Calculated properties

formula	space group	case	method	remark	result	measured
ordered Nb0.5Ta0.5C	P4/mmm, no. 123	-	PET-OMat-S (machine-learned potential)	-	shear modulus (Hill average) 166.9 GPa; Young's modulus (Hill average) 422.6 GPa; elastic constant C11 511.6 GPa; elastic constant C12 248.2 GPa; elastic constant C13 141.2 GPa; elastic constant C33 619.3 GPa	-
SnSi5	C2/m, no. 12	-	PET-OMat-S (machine-learned potential)	-	bulk modulus 75 GPa	-
La2ScAlO6	P4/mmm	-	MACE-MPA-0 (machine-learned potential)	without LO-TO splitting	top optical phonon 711 cm-1	-
ordered Sn0.5Ge0.25Si0.25	P-4m2, no. 115	+1% equibiaxial strain in (001), other strain components zero	PBEsol	-	lowest optical phonon at the zone centre (negative if imaginary) 57.37 cm⁻¹	-
fluorite CdF2	Fm-3m	-	SevenNet-0 (machine-learned potential)	-	volume 13.7 Å³/atom	volume = 13.03 Å³/atom (diffraction)
In2NP	P-4m2, no. 115	-	r2SCAN	-	energy of formation -0.09 eV/atom	-
boron nitride	F-43m, no. 216	-	PBE	-	mean electronic relative permittivity 4.606; long-wavelength refractive index (mean over directions) 2.146; birefringence (extraordinary less ordinary index) 0.000	electronic permittivity = 4.5 (cubic, 300 K), refractive index = 2.1 (zincblende, 300 K); BN (hexagonal layered (hBN), P63/mmc): size of the birefringence = 0.9 (single crystal, at 250 nm, optically negative, imaging spectroscopic ellipsometry)
CsRb2NiF5	P4/mbm	-	PBE+U	-	energy of formation -2.62 eV/atom	-